{"compound": "thortveitite (O7Sc2Si2)", "system": "substitutional Bi impurity at the Si site, site fraction 1/8", "method": "HSE06", "theoretical largest gap near E_F [eV]": 2.782, "theoretical HOMO-LUMO energy gap ΔE_HL [eV]": 1.815, "net spin magnetization integrated over the cell [μB]": 1, "maximum atom-resolved spin moment [μB]": 0.379}
{"compound": "CaSnO3", "space_group": "Pnma", "system": "Bi substituting for Ca, 1 in 8", "method": "MACE-MPA-0 (machine-learned potential)", "substitution energy [eV]": 4.52}
{"compound": "AuIr2Ta2", "space_group": "No. 127", "system": "neutral Ir antisite on the Ta site, simulation box of 30 atoms", "method": "r²SCAN+D3(BJ)-ATM", "density of states within about 0.4 eV of the Fermi energy [states/eV per atom]": 0.529}
{"compound": "C3Hf2Zr", "space_group": "No. 12", "system": "neutral vacancy on the C sublattice (next to 3 Hf and 3 Zr), 24 atoms per supercell, pure elements as reference", "method": "SevenNet-l3i5 (machine-learned potential)", "formation enthalpy [eV]": 1.34}
{"compound": "O6TeW", "space_group": "No. 148", "method": "r2SCAN", "mass per unit volume [g/cm^3]": 6.960, "average distance from Te to its 6 nearest neighbors [Å]": 1.900, "average distance from W to its 6 nearest neighbors [Å]": 1.905}
{"compound": "HfPd6In", "space_group": "P4/mmm", "system": "neutral In vacancy, 32-atom cell, from the pure elements", "method": "PBEsol+SOC", "formation enthalpy [eV]": 3.73}
{"compound": "Fe3B2", "space_group": "P4/mbm", "method": "PET-OMat-S (machine-learned potential)", "remark": "without LO-TO splitting", "top zone-centre optical mode [cm^-1]": 671}
{"compound": "Al10CoNi3Ti2", "space_group": "No. 38", "method": "MACE-MPA-0 (machine-learned potential)", "bulk modulus [GPa]": 132}
{"compound": "Cl6NaRb2Rh (10-10)", "space_group": "No. 164", "system": "slab thickness = 12.0 Å", "method": "LDA", "remark": "doubtful: it includes the strain energy of another functional's geometry", "E_surf [J/m^2]": 0.15}
{"compound": "CHfSiZr (110)", "space_group": "No. 123", "system": "slab thickness = 5.0 Å", "method": "HSE06", "E_vac − E_F [eV]": 4.85}
{"compound": "Ga2Ir2LaSr (11-20)", "space_group": "No. 164", "system": "slab thickness = 4.3 Å", "method": "HSE06", "remark": "doubtful: it includes the strain energy of another functional's geometry", "E_surf [J/m^2]": 0.92}
{"compound": "BaH2TeO2F4", "space_group": "Pmn21", "system": "Sb substituting for Te, 1 in 4", "method": "HSE06", "theoretical largest gap near E_F [eV]": 2.871, "theoretical HOMO-LUMO energy gap ΔE_HL [eV]": 2.030, "net spin magnetization integrated over the cell [μB]": 1, "maximum atom-resolved spin moment [μB]": 0.198, "experimental value": "undoped BaH2TeO2F4 (Pmn21): optical gap = 5.9 eV"}